Simulation summary

Task: estimate the rVV10 result for Ag7PbP3S12 (space group P2_1/c).
Answer: volume 22.2 Å³ per atom
Measurements on it find a volume of 21.37 Å³/atom (293 K, diffraction).

Q: What does BEEF-vdW give for Pb2NbO2(SeO3)2Cl (space group P2_1)?
A: The volume is 17.9 Å³ per atom.
Experiment gives Pb2NbO2(SeO3)2Cl (P21) a volume of 16.40 Å³/atom (293 K, diffraction).

Task: estimate the MACE-MPA-0 (a learned potential that was trained on PBE), at its own relaxed structure and not DFT's result for C15 TaCo2.
Answer: volume 12.8 Å³ per atom
Experiment gives it a volume of 12.59 Å³/atom (diffraction).

Task: estimate the B3LYP result for MnP-type PdGe (space group Pnma).
Answer: volume 17.1 Å³ per atom
In experiments on it, the volume is 15.75 Å³/atom (diffraction).

Task: estimate the LDA result for Tl4PbTe3 (space group I4/mcm).
Answer: volume 30.0 Å³ per atom
Experiment gives it a volume of 31.96 Å³/atom (diffraction).

Q: What does optB86b-vdW give for BiPS4 (space group Ibca)?
A: The volume is 23.7 Å³ per atom.
Experimentally, BiPS4 (Ibca) has a volume of 24.13 Å³/atom (diffraction).

Q: What does B3LYP give for LaNiC2 (space group Amm2)?
A: The volume is 14.4 Å³ per atom.

Q: What does OFR2 give for pyrite-type PtSb2?
A: The volume is 22.5 Å³ per atom.
When it is measured, the volume is 22.28 Å³/atom (diffraction).

Q: What does r2SCANh give for Cu2ZnGeSe4 (space group I-4)?
A: The volume is 21.7 Å³ per atom.
In the lab, Cu2ZnGeSe4 (I-42m) shows a volume of 21.73 Å³/atom (diffraction).

Q: What does vdW-DF2 give for VAu2 (space group Cmcm)?
A: The volume is 18.9 Å³ per atom.
As measured, it has a volume of 15.93 Å³/atom (diffraction).

Q: What does r2SCANh give for O3-LiCoO2?
A: The volume is 7.9 Å³ per atom.
In experiments on it, the volume is 8.06 Å³/atom (diffraction).

Q: What does BLYP give for bixbyite In2O3 (space group Ia-3)?
A: The volume is 14.1 Å³ per atom.
Experiment gives it a volume of 12.94 Å³/atom (diffraction).